Calculated properties

[DFT (PBE)] Fe3Co2, thin film exposing the (0001) face, slab thickness ca. 8 Å, Miller indices {111} in the underlying cubic lattice, Ni substitution at the outermost Co positions: density of states within about 0.2 eV of the Fermi energy = 0.878 states/eV per atom, spin polarization near the Fermi level = -64.18 %, maximum spin magnetic moment on a single atom = 2.773 μB
[DFT (PBEsol)] Ca2TiSnO6 (P4/mmm) (remark: doubtful): directionally averaged hole effective mass (harmonic mean) = 1.107 m0
[DFT (PBEsol)] Si3Ge3N8 (Pm), point defect Bi_Ge (site 2 of 3), site fraction 1/6 (remark: doubtful): total magnetic moment per cell = 0.500 μB, maximum spin magnetic moment on a single atom = 0.091 μB
[HSEsol] C, point defect N_C in a sheet, doped with 12.5% nitrogen: calculated ε(lowest unoccupied) − ε(highest occupied) = 0.000 eV
[PBEsol+D3(BJ)] Au3Cd2 (C2/m): calculated bandgap energy = 0.00 eV
[DFT (PBE)] CdZn3Se2Te2 (Cmm2): compression modulus = 46 GPa
[PBE+D3(BJ)] monoclinic GaTe, point defect V_Te^0 (site 3 of 3), periodic cell with 36 atoms: calculated max. energy gap near E_F = 0.560 eV, calculated ε(lowest unoccupied) − ε(highest occupied) = 0.560 eV; vs measured: undoped GaTe (monoclinic layered, C2/m): band gap 1.66 eV (photoluminescence)
[DFT (PBE)] LaIn3(111) slab (Pm-3m), 11.1-Å-thick slab: mean nearest-neighbour distance = 3.300 Å, geometric slab thickness excluding atomic radii = 8.285 Å, minimum nearest-neighbour distance = 3.204 Å
[PBE+D3(BJ)] SnGeO4 (P-421m), (100) surface, 9.2 Å film: ionization potential (IP) = 7.74 eV
[optB88-vdW] PtPdS4 (P2/m): density of states within about 0.2 eV of the Fermi energy = 0.212 states/eV per atom
[DFT (r2SCAN)] Zr3TiN2 (Amm2), Ta substituting for Zr (site 2 of 2), 1 in 12: density of states within about 0.4 eV of the Fermi energy = 0.459 states/eV per atom
[DFT (PBE)] zinc-blende GaSb: mean atomic volume = 30.5 Å^3/atom